DFT results

C₂₀H₁₆Br₂ (space group P-1), ε_biax = +1.5% in the (001) plane, all other strains zero by HSE06+D3 -> calculated bandgap 4.26 eV
Sr₂RhFeSi₂ (strontium rhodium iron silicide) (space group P-4m2) by HSE06 -> calculated bandgap 0.00 eV
Ga₂Se₂Te (space group I4₁md), ε_biax = -0.5% in the (100) plane by HSE06 -> calculated bandgap 2.62 eV
C₈H₁₀ClN₃O (space group P-1) by HSE06+D3(BJ) -> calculated bandgap 3.74 eV
Zn₂CdHg₂Se₂Te₃ (space group P1), P1 ordering, 59% unlike pairs by HSE06 -> calculated bandgap 1.01 eV
SnSSe (space group I2₁2₁2₁) by GLLB-SC -> calculated bandgap 3.00 eV [measured: SnSSe (alloy, P-3m1): band gap = 1.59 eV (nanostructure, diffuse reflectance)]
intermetallic CoNi₅Al (space group I4mm) by PBEsol+DMFT -> calculated bandgap 0.00 eV
Fe₆Al₂GaB₆ (iron aluminum gallium boride) (space group C2/m) by r2SCAN -> calculated bandgap 0.00 eV
BaZrTiO₅ (barium zirconium titanium oxide) (space group C2/c) by r2SCAN -> calculated bandgap 4.01 eV
wurtzite CdS (space group P63mc), +1% uniaxial strain along [1-100] by PBEsol+D3(BJ) -> calculated bandgap 0.94 eV [measured: unstrained CdS (P63mc): band gap = 2.4 eV (295 K)]
NaBaLaBr₆ (sodium barium lanthanum bromide) (space group P3) by B3LYP -> calculated bandgap 5.22 eV
Sr4Hg5La (space group P4/mmm) by SOGGA -> calculated bandgap 0.00 eV
intermetallic Mg₃NbAu₄ (space group P4/mmm), ε_biax = +2% in the (001) plane, all other strains zero by MS-PBEl -> calculated bandgap 0.00 eV
InAl4N5 (space group Imm2) by DD-PBE0 -> calculated bandgap 3.66 eV [measured: Al0.8In0.2N (alloy, P63mc): band gap = 4.44 eV (film, in the basal plane, 300 K, spectroscopic ellipsometry)]
GeAs₄STe₆ (space group P-3m1) by HSE06 -> calculated bandgap 0.50 eV
Al₆N₃As₂Sb (space group Cm), in the Ga₆N₃As₂Sb lattice by optB88-vdW -> calculated bandgap 0.00 eV